{"formula": "Ag2CdSiS4", "sg": "I-42m", "xc": "DFT-r2SCAN", "formation energy from the elements [eV per atom]": -0.57}
{"formula": "BaTaAs2", "sg": "P63/mmc", "xc": "DFT-HSE06", "remark": "doubtful: it includes the strain energy of another functional's geometry", "formation energy from the elements [eV per atom]": -0.78}
{"formula": "InBiSb2S3Te3", "sg": "Cm", "case": "Cm order with 100% unlike pairs", "xc": "vdW-DF3-opt1", "m_e* [m_0]": 0.17}
{"formula": "Co3SiTe4", "sg": "I-42m", "xc": "DFT-PBEsol", "remark": "doubtful", "formation energy from the elements [eV per atom]": 0.17}
{"formula": "Pd5Zn4Al", "sg": "P4/mmm", "xc": "DFT-PBEsol", "atomic volume [Å^3/atom]": 13.8}
{"formula": "K2ReF6", "sg": "P-3m1", "xc": "DFT-HSE06", "theoretical E_gap [eV]": 4.05}
{"formula": "ordered CdSn0.5Ge0.5PBi", "sg": "C2", "xc": "DFT-r2SCAN", "D_calc [g/cm³]": 6.305, "average nearest-neighbor distance [Å]": 2.554, "a-axis lattice constant [Å]": 8.666, "b-axis length [Å]": 12.40, "lattice parameter c [Å]": 6.015, "lattice angle β of the conventional cell [°]": 133.1}
{"formula": "Zr4N4BrClI2", "sg": "C2", "xc": "PET-OMat-S+D3(BJ) (machine-learned potential)", "atomic volume [Å^3/atom]": 22.7}
{"formula": "NbTa3Co7Cu", "sg": "P3m1", "xc": "PET-OMat-S (machine-learned potential)", "formation energy from the elements [eV per atom]": -0.16}
{"formula": "Hf2V2C3", "sg": "C2/m", "xc": "MACE-MPA-0 (machine-learned potential)", "bulk modulus K [GPa]": 207}
{"formula": "Y2Pt4ZnIn3", "sg": "P-4m2", "xc": "DFT-r2SCAN", "formation energy from the elements [eV per atom]": -0.80}
{"formula": "A-type yttrium oxide", "sg": "P-3m1", "case": "-2.4% uniaxial strain along [1-100]", "xc": "DFT-PBEsol", "hole effective mass (harmonic mean over directions) [m_0]": 0.868, "E_strained − E_unstrained [meV/atom]": 2.489, "uniaxial stress σ (positive in tension) [GPa]": -2.562}
{"formula": "Fe2Pt2Ni3", "sg": "Cmmm", "case": "-0.5% uniaxial strain along [100]", "xc": "EAM (force field)", "atomic volume [Å^3/atom]": 11.7}
{"formula": "Mn13Fe3", "sg": "Amm2", "xc": "DFT-PBEsol", "remark": "doubtful", "atomic volume [Å^3/atom]": 10.5}
{"formula": "Sr2CuO2Cl2 (strontium copper oxychloride)", "sg": "I4/mmm", "case": "+1% uniaxial strain along [110]", "measured": "unstrained Sr2CuO2Cl2 (K2NiF4-type body-centred tetragonal, I4/mmm): a = 3.972, c = 15.613 Å (300 K, neutron diffraction)", "xc": "DFT-r2SCAN", "a-axis lattice constant [Å]": 3.979, "lattice parameter c [Å]": 15.72, "D_calc [g/cm³]": 4.560, "average nearest-neighbor distance [Å]": 2.420, "distance from copper to the closest atom in its first coordination shell [Å]": 1.989, "longest Cu bond length in the first coordination shell [Å]": 1.989}
{"formula": "MnCoPtNi", "sg": "Pmmm", "xc": "PET-OMat-S (machine-learned potential)", "formation energy from the elements [eV per atom]": -0.17}
{"formula": "orthorhombic benzene (C6H6)", "case": "+2.25% biaxial strain in the (010) plane, other dimensions held", "xc": "rVV10", "remark": "doubtful: the cell isn't fully relaxed", "m_e* [m_0]": 1.80}
{"formula": "Ba5Bi4", "sg": "Cmce", "xc": "DFT-PBEsol", "atomic volume [Å^3/atom]": 41.7}
{"formula": "Nb3Co2RuSi3", "sg": "P3m1", "xc": "LAK", "D(E) averaged from about 0.2 eV below to about 0.2 eV above E_F [states/eV per atom]": 0.620}
{"formula": "MoCo5", "sg": "Cmmm", "case": "-3% biaxial strain in the (100) plane", "xc": "DFT-r2SCAN", "atomic volume [Å^3/atom]": 11.1}
{"formula": "Mn5NiCu4", "sg": "P3m1", "xc": "DFT-PBEsol", "remark": "not the ground state", "atomic volume [Å^3/atom]": 10.9}
{"formula": "LaInSe2", "sg": "R3m", "xc": "PET-OMAD-S (machine-learned potential)", "bulk modulus K [GPa]": 37}
{"formula": "Sr2TiBiO6", "sg": "R-3", "xc": "DFT-HSE06", "D(E) averaged from about 0.2 eV below to about 0.2 eV above E_F [states/eV per atom]": 0.183}
{"formula": "La2Pd2Ag", "sg": "Cmmm", "case": "-2% biaxial strain in the (001) plane", "xc": "CHGNet 0.3.0 (machine-learned potential)", "atomic volume [Å^3/atom]": 24.7}
{"formula": "Co2Pt3Pd2", "sg": "C2/m", "case": "spins alternating (010) planes", "xc": "DFT-PBEsol", "atomic volume [Å^3/atom]": 13.8}
{"formula": "1T-niobium diselenide", "measured": "NbSe2 (P63/mmc): bulk modulus 41 GPa", "xc": "rev-vdW-DF2", "bulk modulus K [GPa]": 45}
{"formula": "Au3Cd", "sg": "I4/mmm", "xc": "DFT-PBEsol", "D(E) averaged from about 0.2 eV below to about 0.2 eV above E_F [states/eV per atom]": 0.289, "Fermi-surface average of v_F [10⁵ m/s]": 12.93}
{"formula": "Ta3Fe5", "sg": "Cmmm", "xc": "DFT-PBEsol", "D(E) averaged from about 0.2 eV below to about 0.2 eV above E_F [states/eV per atom]": 0.862, "spin polarization ratio near the Fermi energy [%]": -31.92, "largest local spin magnetic moment μ_spin [Bohr magnetons]": 1.946}
{"formula": "SnPt2O6", "sg": "C2/m", "case": "+1.5% shear strain between [001] and [010]", "xc": "SevenNet-l3i5+D3(BJ) (machine-learned potential)", "E_strained − E_unstrained [meV/atom]": 0.369, "shear stress σ_s [GPa]": 0.626}
{"formula": "TlCu3Se2", "sg": "C2/m", "case": "+3% biaxial strain in the (001) plane", "xc": "PET-MAD-S 1.6 (machine-learned potential)", "E_strained − E_unstrained [meV/atom]": 5.863, "average in-plane stress (tensile positive) [GPa]": 1.569}
{"formula": "Hf5In", "sg": "Cmmm", "xc": "DFT-r2SCAN", "formation energy from the elements [eV per atom]": -0.10}
{"formula": "HfNi2Ru4Zn", "sg": "Amm2", "xc": "DFT-r2SCAN", "D(E) averaged from about 0.2 eV below to about 0.2 eV above E_F [states/eV per atom]": 0.876}